DFT results

According to r2SCAN+rVV10, triclinic C18H28Br2 (P-1, #2) has a hole mass (at 15° from c) of 6.7 m_e, a hole mass (at 18° from the normal to the bc plane) of 14 m_e and a hole mass (at 13° from the normal to the ac plane) of 29 m_e.
At the r²SCAN level, monoclinic Mg6SeS5 (C2/m, #12) shows a hole mass (at 7° from the normal to the bc plane) of 0.73 m_e, a hole mass (at 7° from c) of 1.3 m_e and a hole mass (along b) of 1.4 m_e.
According to r²SCAN, orthorhombic NpCm2N4 (Pbam, #55) has a hole mass (along b) of 0.40 m_e, a hole mass (along a) of 0.47 m_e and a hole mass (along c) of 6.8 m_e.
At the r2SCAN+U level, monoclinic CrVO3 (C2, #5) shows a hole mass (at 12° from [101]) of 5.9 m_e, a hole mass (along b) of 6.9 m_e and a hole mass (at 18° from [10−1]) of 9.0 m_e.
According to r²SCAN, rhombohedral LiBiSe2 (R-3m, #166) has a hole mass (in the ab plane) of 1.2 m_e and a hole mass (along c) of 0.58 m_e.
According to r2SCAN+rVV10, trigonal GeS (P3m1, #156) has a hole mass (in the ab plane) of 2.4 m_e and a hole mass (along c) of 0.22 m_e. In experiments on GeS (orthorhombic layered, Pnma), the hole mass is 1.59 m_e (along b, 77 K, ARPES) and the hole mass is 2.44 m_e (along c, 77 K, ARPES).
According to r²SCAN, monoclinic Sn(SO3)2 (P21/c, #14) has a hole mass (at 12° from a) of 2.1 m_e, a hole mass (along b) of 2.5 m_e and a hole mass (at 12° from the normal to the ab plane) of 3.5 m_e.
At the r²SCAN level, monoclinic Ca2ZnAsN (P21/m, #11) shows a hole mass (along b) of 0.11 m_e, a hole mass (along c) of 1.1 m_e and a hole mass (normal to the bc plane) of 1.6 m_e.
According to r²SCAN, tetragonal TlBC4N4 (I41/a, #88) has a hole mass (in the ab plane) of 2.9 m_e.
According to r2SCAN+U, orthorhombic CrSnF5 (Immm, #71) has a hole mass (along c) of 0.74 m_e, a hole mass (along a) of 1.2 m_e and a hole mass (along b) of 6.4 m_e.
At the r2SCAN+U+rVV10 level, monoclinic RbCuCrCl6 (C2, #5) shows a hole mass (at 2° from a) of 20 m_e.
At the r2SCAN+rVV10 level, hexagonal TlYSe2 (P63/mmc, #194) shows a hole mass (in the ab plane) of 0.46 m_e and a hole mass (along c) of 0.18 m_e.
According to r²SCAN, trigonal TlBiCr2O8 (P-3, #147) has a hole mass (in the ab plane) of 6.0 m_e and a hole mass (along c) of 2.4 m_e.
At the r²SCAN level, tetragonal Ac2RuO5 (I4/m, #87) shows a hole mass (in the ab plane) of 8.0 m_e and a hole mass (along c) of 12 m_e.
At the r2SCAN+rVV10 level, triclinic C10H7ClN4O7 (P-1, #2) shows a hole mass (at 10° from a) of 10 m_e, a hole mass (at 12° from b) of 22 m_e and a hole mass (at 16° from the normal to the ab plane) of 36 m_e.
According to r²SCAN, monoclinic LuZrF7 (P21, #4) has a hole mass (along b) of 13 m_e.
According to r2SCAN+rVV10, triclinic C4H6Ag2F6O7S2 (P-1, #2) has a hole mass (at 31° from the normal to the bc plane) of 4.6 m_e and a hole mass (at 7° from [1−10]) of 18 m_e.
At the r²SCAN level, agricolaite (K4UO2(CO3)3) shows a hole mass (at 9° from [10−1]) of 45 m_e.
According to r2SCAN+rVV10, triclinic C13H14BClN4O4 (P-1, #2) has a hole mass (at 13° from a) of 9.0 m_e and a hole mass (at 13° from the normal to the ab plane) of 23 m_e.
According to r2SCAN+U, ZnGe2VO6 (P21/c) has a hole mass (along b) of 37 m_e and a hole mass (at 3° from the normal to the ab plane) of 48 m_e.
At the r2SCAN+U+rVV10 level, trigonal NiHfCl6 (P-31c, #163) shows a hole mass (in the ab plane) of 5.4 m_e.
At the r2SCAN+rVV10 level, rhombohedral TiP2Se6 (R3, #146) shows a hole mass (in the ab plane) of 1.2 m_e and a hole mass (along c) of 5.2 m_e.
At the r²SCAN level, triclinic Hg2RhF8 (P-1, #2) shows a hole mass (at 21° from [110]) of 26 m_e.
According to r2SCAN+rVV10, monoclinic C6H8CuIN2 (P21/c, #14) has a hole mass (at 2° from a) of 0.43 m_e and a hole mass (at 2° from the normal to the ab plane) of 19 m_e.
According to r2SCAN+rVV10, monoclinic Rb3Ac2PuTe6 (C2/m, #12) has a hole mass (at 5° from a) of 3.7 m_e, a hole mass (along b) of 14 m_e and a hole mass (at 5° from the normal to the ab plane) of 37 m_e.
According to r²SCAN, tetragonal CaTcO4 (I41/a, #88) has a hole mass (in the ab plane) of 5.8 m_e.
According to r²SCAN, tetragonal RbBaPuO4 (I4mm, #107) has a hole mass (in the ab plane) of 3.0 m_e and a hole mass (along c) of 34 m_e.
At the r2SCAN+rVV10 level, orthorhombic In2GaBr3 (Immm, #71) shows a hole mass (along c) of 0.29 m_e, a hole mass (along b) of 0.30 m_e and a hole mass (along a) of 0.33 m_e.
At the r²SCAN level, tetragonal ZnF2 (P42/nmc, #137) shows a hole mass (in the ab plane) of 2.0 m_e and a hole mass (along c) of 7.7 m_e.
According to r²SCAN, RbNaTeF6 (P312) has a hole mass (in the ab plane) of 12 m_e and a hole mass (along c) of 38 m_e.
At the r2SCAN+rVV10 level, trigonal KPbAsF6 (P3, #143) shows a hole mass (in the ab plane) of 4.5 m_e and a hole mass (along c) of 3.5 m_e.
At the r²SCAN level, orthorhombic BaSrYBiO6 (P222, #16) shows a hole mass (along a) of 2.6 m_e, a hole mass (along b) of 2.8 m_e and a hole mass (along c) of 5.7 m_e.